Computed values

Cs3OCl in Pnma, #62
functional: PBE
volume: 36.8 Å³ per atom
measured: volume = 34.30 Å³/atom (diffraction)

InAlO3 in R-3c, #167
functional: PBE
volume: 10.4 Å³ per atom

ordered Hf0.25Zr0.25Ti0.5Ge0.5Si1.5 in C2, #5
functional: PET-OMat-S (machine-learned potential)
volume: 15.8 Å³ per atom

PtPdSi2 in Pmc21, #26
functional: LDA
volume: 14.4 Å³ per atom

B1 ferrous oxide
functional: PET-OMat-S (machine-learned potential)
volume: 10.6 Å³ per atom
measured: volume = 10.12 Å³/atom (298 K, diffraction)

Pt2Ni3Cu in P2/m, #10
functional: PET-OMat-S (machine-learned potential)
volume: 12.7 Å³ per atom

delta-hafnium mononitride
functional: PBEsol
volume: 11.3 Å³ per atom
measured: volume = 11.53 Å³/atom (diffraction)

B4N3P in P3m1, #156
functional: PBEsol
volume: 7.1 Å³ per atom

VFeB2 in Amm2, #38
functional: PBE
volume: 8.6 Å³ per atom

Ni in Fm-3m
functional: PBE
volume: 10.9 Å³ per atom
measured: volume = 10.94 Å³/atom (293 K, diffraction)

PbSnO2 in Imma, #74
functional: rev-vdW-DF2
volume: 19.3 Å³ per atom

tantalum diarsenide in C2/m, #12
functional: PET-OMat-S (machine-learned potential)
volume: 18.4 Å³ per atom

ordered GaP0.8As0.2 in R3m, #160
functional: MACE-MPA-0 (machine-learned potential)
volume: 21.4 Å³ per atom

Cd2SO in P-4m2, #115
functional: PBEsol
volume: 19.9 Å³ per atom

CaNi2P2 in I4/mmm, #139
functional: PET-OMAD-S (machine-learned potential)
volume: 13.8 Å³ per atom

cesium chloride in Pm-3m, #221
functional: PBE+D3(BJ)
volume: 35.9 Å³ per atom
measured: volume = 34.84 Å³/atom (diffraction)